Crystal & Symmetry & System & Method & Remark & Result & measured \\
\hline
Al$_{7}$As$_{2}$Sb$_{5}$ & R3m & -2% [11$\bar{2}$0] uniaxial strain & r2SCAN meta-GGA & - & theoretical smallest direct gap 0.705 eV & - \\
In$_{3}$PAs$_{2}$ & Imm2 & - & DFT (PBEsol) & - & lowest optical phonon at the zone centre (negative if imaginary) 51.42 cm⁻¹; mean lattice thermal conductivity at 300 K 29.16 W/(m K); mean lattice thermal conductivity at 300 K with a single isotope of each element 29.22 W/(m K) & - \\
magnesium palladium arsenide Mg$_{2}$Pd$_{3}$As & R$\bar{3}$m & - & DFT (PBEsol) & - & elastic constant C33 227.2 GPa; elastic constant C44 38.06 GPa; Poisson's ratio (Hill average) 0.339; longitudinal speed of sound in a polycrystal 4.957 km/s; transverse speed of sound in a polycrystal 2.445 km/s; elastic Debye temperature 321.7 K & - \\
calcium lanthanum indium nitride Ca$_{2}$LaInN & P4/mmm & - & HISS & - & lowest optical phonon at the zone centre (negative if imaginary) 51.75 cm⁻¹ & - \\
phosphorus & Amm2 & ε$_{biax}$ = +2% in the (001) plane & HSE06+D3(BJ) & - & theoretical smallest direct gap 1.702 eV & unstrained P (black phosphorus (orthorhombic), Cmce): band gap 0.33 eV (4.4 K, scanning tunneling spectroscopy) \\
ordered Hg$_{0.75}$Zn$_{0.25}$Te & I$\bar{4}$2m & - & optB88-vdW & - & volume 34.6 Å³/atom & - \\
YInSc2Te2 & P4mm & +1.6% biaxial strain in the (001) plane & DFT (PBEsol) & - & density of states within about 0.2 eV of the Fermi level 0.944 states/eV per atom; energy relative to the unstrained cell 2.663 meV/atom; mean in-plane stress, positive in tension 1.232 GPa & - \\
Si3C & P3m1 & at 20 GPa & r2SCAN meta-GGA & doubtful: the cell's symmetry or starting geometry may have kept it from a lower structure & density of states within about 0.2 eV of the Fermi level 0.283 states/eV per atom; mean Fermi velocity 9.380 10⁵ m/s; Drude plasma energy (mean over directions) 8.406 eV; Drude plasma energy (in the basal plane) 8.912 eV; Drude plasma energy (along c) 7.289 eV; resistivity times mean free path, ρλ (mean over directions) 8.112 10⁻¹⁶ Ω m² & - \\